Simulation summary

compound & space group & case & method & computed band gap [eV] & lab value \\
\hline
Be3Zn3S5Se & P3m1, No. 156 & - & B1WC & 3.1 & - \\
LuBrI2 & P21/m & +1.5% biaxial strain in the (010) plane, other dimensions held & DFT (r2SCAN) & 2.9 & - \\
W2SnSe5Te & Cm, No. 8 & - & hybrid DFT (HSE06) & 0.6 & - \\
AgPN2 & I-42d, No. 122 & - & HSE12s & 3.6 & - \\
Sc2SSe2 & Immm, No. 71 & - & HSE12 & 1.5 & - \\
Ca2MgO3 & P-3m1, No. 164 & - & DD-RSH-CAM & 7.6 & - \\
PtAu2 & C2/m, No. 12 & - & hybrid DFT (HSE06) & 0.0 & - \\
Nb4C2SnS & P-6m2, No. 187 & - & HSE12+SOC & 0.0 & - \\
Cs2SeS2 & Cmc21, No. 36 & - & DD-r2SCANH & 3.1 & - \\
Cd4HgS2Se3 & R3m, No. 160 & - & DD-r2SCANH & 1.2 & - \\
SnZn4Te5 & P3m1, No. 156 & - & DFT-PBEsol & 0.0 & - \\
In2SnI4 & C2/m & at 0.5 GPa & DFT (r2SCAN) & 1.2 & - \\
Pb4SSe2Te & P4/mmm, No. 123 & -1% biaxial strain parallel to (001) & DFT (r2SCAN) & 0.3 & - \\
Cd2Zn2SeTe3 & R3m, No. 160 & - & GW (G₀W₀@r2SCAN) & 1.2 & - \\
β-NaFeO2-type zinc germanium nitride & - & - & HSE12s & 3.5 & band gap 3.2 eV (powder, diffuse reflectance at room temperature) \\
Cd3HgTl4Cl4 & I-42m & +2.4% biaxial strain in the (001) plane, other dimensions held & hybrid DFT (HSE06) & 0.0 & - \\